{"compound": "Cd₃Hg₂S₄Te", "space_group": "Imm2", "system": "+3% biaxial strain in the (100) plane, other dimensions held", "method": "HSE06", "calculated band-gap energy [eV]": 0.4}
{"compound": "TaNb₄VC₃", "space_group": "P3m1", "method": "AM05", "remark": "doubtful: it includes the strain energy of another functional's geometry", "ΔH_f [eV/atom]": -0.5}
{"compound": "Na₃H₂F", "space_group": "Immm", "method": "PBEsol", "hole conductivity effective mass (directional harmonic mean) [m0]": 1.604, "G_Hill [GPa]": 23.03, "aggregate Young's modulus Y (VRH) [GPa]": 55.14, "ν_VRH": 0.197, "longitudinal wave velocity of the polycrystalline aggregate [km/s]": 5.694}
{"compound": "Ag₂CdGeSe₂Te₂", "space_group": "Fmm2", "method": "HSE12s", "calculated E_g (direct) [eV]": 0.572}
{"compound": "CaSc2ZrO6", "space_group": "R3", "system": "at 2.5 GPa", "method": "r2SCAN", "calculated band-gap energy [eV]": 4.9}
{"compound": "SrSnF₆", "space_group": "R-3", "method": "SevenNet-l3i5 (machine-learned potential)", "single-crystal elastic constant C44 [GPa]": 18.56, "ν_VRH": 0.100, "longitudinal wave velocity of the polycrystalline aggregate [km/s]": 2.692, "polycrystalline shear wave velocity [km/s]": 1.794, "elastic Debye temperature θ_D [K]": 214.4}
{"compound": "B11 TiAu", "space_group": "P4/nmm", "system": "+2.4% uniaxial strain along [001], other dimensions held", "method": "PBEsol", "density of states N(E) averaged over approximately E_F ± 0.2 eV [states/eV per atom]": 0.532, "mean magnitude of the group velocity on the Fermi surface [10⁵ m/s]": 4.233, "strain energy E_s [meV/atom]": 6.410, "applied uniaxial stress (σ > 0 for tension) [GPa]": 4.962}
{"compound": "ZrSb₂ (zirconium diantimonide)", "space_group": "P4/nmm", "method": "HSE06", "remark": "doubtful: it includes the strain energy of another functional's geometry", "ΔH_f [eV/atom]": -0.6}
{"compound": "Zn₅S₂Se₂Te", "space_group": "R3m", "system": "-1.5% biaxial strain in the (10-10) plane", "method": "Stillinger-Weber (force field)", "mean atomic volume [Å³/atom]": 23}
{"compound": "LaPd₂", "space_group": "Fd-3m", "method": "r2SCAN", "density of states N(E) averaged over approximately E_F ± 0.2 eV [states/eV per atom]": 0.464}
{"compound": "Nb₆MoPt", "space_group": "Pm-3", "method": "vdW-DF-cx", "mean atomic volume [Å³/atom]": 17}
{"compound": "Ba₂SbNbO₆", "space_group": "C2/m", "method": "r2SCAN", "mass density [g/cm3]": 6.337, "average nearest-neighbor distance [Å]": 2.172, "cell parameter a [Å]": 10.38, "b-axis lattice constant [Å]": 5.989, "c-axis lattice parameter [Å]": 6.048, "conventional-cell β [deg]": 125.4}
{"compound": "Ba₂PbSnSe₃S", "space_group": "Pm", "system": "+1% uniaxial strain along [001]", "method": "HSE06", "calculated E_g (direct) [eV]": 1.803}
{"compound": "CaCdC₂N₄", "space_group": "R-3m", "system": "1 + 1 superlattice", "method": "PET-OMAD-S (machine-learned potential)", "bulk modulus K [GPa]": 82}
{"compound": "Hf₄N₄At₃Br", "space_group": "Fmm2", "method": "r2SCAN+SOC", "calculated band-gap energy [eV]": 1.2}
{"compound": "Rb₂Na₂MgZn₃P₄", "space_group": "Fmm2", "method": "PBEsol", "ΔH_f [eV/atom]": -0.4}
{"compound": "ordered Mg₀.₂Cd₀.₈Se", "space_group": "R3m", "system": "+2.4% biaxial strain in the (0001) plane, other dimensions held", "method": "PET-OMAD-S (machine-learned potential)", "strain energy E_s [meV/atom]": 10.87, "mean in-plane normal stress in the tension-positive convention [GPa]": 2.491}
{"compound": "LuMo₅", "space_group": "P4/mmm", "system": "-1% uniaxial strain along [100]", "method": "HSE06", "mean atomic volume [Å³/atom]": 17}
{"compound": "K4ZnSb2", "space_group": "R-3m", "system": "+2% biaxial strain in the (10-10) plane", "method": "PBEsol", "lowest Γ-point phonon frequency excluding acoustic modes (imaginary reported as negative) [1/cm]": 26.80}
{"compound": "NbWSi", "space_group": "Fmmm", "system": "on the lattice of HfWSi", "method": "PBEsol", "density of states N(E) averaged over approximately E_F ± 0.2 eV [states/eV per atom]": 0.832, "unscreened plasma energy averaged over polarisation directions [eV]": 4.235, "product of resistivity and electron mean free path, averaged over directions [10⁻¹⁶ Ω m²]": 10.75}
{"compound": "PbSi₄C", "space_group": "Imm2", "system": "-1.2% uniaxial strain along [010]", "method": "HSE06", "mean atomic volume [Å³/atom]": 19}
{"compound": "BeZn₃TeS₃", "space_group": "R3m", "method": "PBEsol", "static dielectric constant κ": 10}
{"compound": "HfTaTi₄", "space_group": "C2/m", "method": "r2SCAN", "mean atomic volume [Å³/atom]": 18}
{"compound": "Zr6AuSn", "space_group": "Pm-3", "method": "SG4", "mean atomic volume [Å³/atom]": 21}
{"compound": "Cs₂AgAuTe₂", "space_group": "P-6m2", "system": "+0.5% uniaxial strain along [0001]", "method": "HSE06", "calculated E_g (direct) [eV]": 0.287, "strain energy E_s [meV/atom]": 0.090, "applied uniaxial stress (σ > 0 for tension) [GPa]": 0.156}
{"compound": "In2Ga3P2As3", "space_group": "Imm2", "system": "-2% biaxial strain in the (001) plane", "method": "PET-MAD-S 1.6 (machine-learned potential)", "lowest Γ-point phonon frequency excluding acoustic modes (imaginary reported as negative) [1/cm]": 49.84}
{"compound": "KRhO2", "space_group": "P-3m1", "method": "r2SCAN+D3(BJ)-ATM", "lowest Γ-point phonon frequency excluding acoustic modes (imaginary reported as negative) [1/cm]": 105.7, "mean clamped-ion dielectric constant": 5.606, "long-wavelength refractive index n_∞ averaged over polarisation directions": 2.368}
{"compound": "B₄N₂PAs", "space_group": "Pmm2", "method": "PET-MAD-S 1.6 (machine-learned potential)", "G_Hill [GPa]": 163.1, "aggregate Young's modulus Y (VRH) [GPa]": 393.1, "ν_VRH": 0.205, "Vickers hardness predicted by an empirical model [GPa]": 24.62, "longitudinal wave velocity of the polycrystalline aggregate [km/s]": 10.48, "polycrystalline shear wave velocity [km/s]": 6.382}
{"compound": "Pb₃Zr₂SnO₉", "space_group": "P3m1", "system": "on the lattice of Pb3Zr2TiO9", "method": "M06-SX", "calculated band-gap energy [eV]": 4.4}
{"compound": "In₂BP₂Sb", "space_group": "P3m1", "method": "r2SCAN", "lowest Γ-point phonon frequency excluding acoustic modes (imaginary reported as negative) [1/cm]": 26.83}
{"compound": "Al₂O₃ (alumina)", "space_group": "P6₃/mmc", "measured": "Al2O3 (R-3c): volume 8.50 Å³/atom (diffraction)", "method": "PET-OMat-S (machine-learned potential)", "mean atomic volume [Å³/atom]": 9}
{"compound": "MoN2", "space_group": "Fd-3m", "method": "HSE06", "calculated E_g (direct) [eV]": 0.773}